compound	symmetry	system	method	remark	result	experiment
RhCu3Ga3	P63/m	(0001) surface, 4.1 Å film	PET-MAD-S 1.6 (machine-learned potential)	-	specific surface energy 1.21 J/m2	-
monoclinic Ca2 N5 W2	C2/m, No. 12	-	HSE06	-	calculated band gap 0.00 eV	-
tetragonal Al1 Au3 Ca2 Zn4	P-4m2, No. 115	neutral aluminum antisite on the gold site (8-fold site), 30 atoms per supercell	optB88-vdW	-	electronic density of states near the Fermi level (within about 0.4 eV) 0.423 states/eV per atom	-
monoclinic Ga5 In1 S4 Se2	Cm, No. 8	ultrathin sheet, 1-layer-thick film	HSE06+D3	-	calculated band gap 3.03 eV	-
NaCl-type YbP	-	neutral interstitial hydrogen, P-rich case, periodic cell with 32 atoms	r²SCAN	doubtful	ΔE<sub>f</sub> -0.12 eV	-
orthorhombic Au2 Ce1 Ge2	Fmmm, No. 69	-	r²SCAN	-	net magnetic moment μ 0.21 μB per atom	Au2 Ce1 Ge2 (ThCr2Si2-type tetragonal, I4/mmm): saturation moment per atom = 0.372 μB (single crystal, in a saturating field, 2 K, magnetisation isotherm)
KHoS2	R-3m	(11-20) surface, 4.0 Å film	HSE06	not the ground state	E<sub>vac</sub> − E<sub>CBM</sub> 1.94 eV	-
Fr2AsCl5	I4mm	S substituting for Cl (site 2 of 2), 1 in 20	HSE06	-	substitution energy 2.39 eV	-
monoclinic Ba1 N6	P2<sub>1</sub>/m, No. 11	nitrogen-site germanium (site 5 of 6), 1/48 substitution	HSE06	-	substitution energy 4.03 eV	-
trigonal Al3 Cu2 Rh1	P-3m1, No. 164	neutral aluminum vacancy (8-fold site), 36 atoms per supercell	r²SCAN	-	average nearest-neighbor outward relaxation at the defect site -0.078 Å; largest displacement of a host atom 0.128 Å	-
tetragonal ordered Ge<sub>0.5</sub>Si<sub>0.5</sub>O<sub>2</sub>	P-42<sub>1</sub>m, No. 113	neutral silicon vacancy, 24 atoms per supercell	r²SCAN	-	average nearest-neighbor outward relaxation at the defect site 0.112 Å; largest displacement of a host atom 0.135 Å	-
rhombohedral Fe3 Sb2 Ti2	R3m, No. 160	antimony-site bismuth (13-fold site), 1/8 substitution	r²SCAN+rVV10	-	substitution energy 1.64 eV	-